Calculated properties

| compound | symmetry | expt. | functional | result |
|---|---|---|---|---|
| half-Heusler HfCoSb | F-43m | a = 6.038 Å | revTPSS | lattice constant a 5.989 Å |
| half-Heusler TiNiSb | - | a = 5.878 Å (diffraction) | revTPSS | lattice constant a 5.873 Å |
| SbSBr | Pnma, no. 62 | a = 8.2, b = 3.95, c = 9.7 Å (diffraction, on the paper's own axes) | revTPSS | lattice constant a 8.280 Å; lattice constant b 3.940 Å; lattice constant c 10.196 Å |
| stibnite Sb<sub>2</sub>S<sub>3</sub> | - | a = 11.292, b = 3.828, c = 11.205 Å (128 K, diffraction, on the paper's own axes) | revTPSS | lattice constant a 11.589 Å; lattice constant b 3.835 Å; lattice constant c 11.209 Å |
| delafossite CuFeO<sub>2</sub> | - | a = 3.035, c = 17.156 Å (single crystal) | HSEsol | lattice constant a 3.006 Å; lattice constant c 17.031 Å |
| ZrCl3 | P63/mcm | a = 6.384, c = 6.134 Å (powder, Guinier X-ray diffraction) | r2SCAN | lattice constant a 6.592 Å; lattice constant c 6.043 Å |
| MgAgAs-type HfNiSn | - | a = 6.076 Å (laboratory powder XRD) | MS2 | lattice constant a 6.037 Å |
| hexagonal close-packed Tm | - | a = 3.54, c = 5.55 Å (hcp, 298 K) | r2SCAN+rVV10 | lattice constant a 3.508 Å; lattice constant c 5.625 Å |